Pd4Cu3Si (Fmmm) (spin-unpolarized) was studied in r2SCAN, where its formation energy equals -0.32 eV/atom. MnNi6Al (P4/mmm) was studied in r2SCAN, where its maximum on-site magnetic moment equals 3.53 Bohr magnetons, its spontaneous magnetization equals 0.85 T, its magnitude of the spin polarisation P at the Fermi energy equals 22 % and its magnetic energy difference ΔE = E_other − EFM (lowest-energy other order) equals 26 meV per magnetic atom. When Mn0.5Al0.5Ni3 (alloy, Pm-3m) is measured, the saturation moment per atom is 0.465 μB (Spontaneous magnetisation extrapolated to 0 K).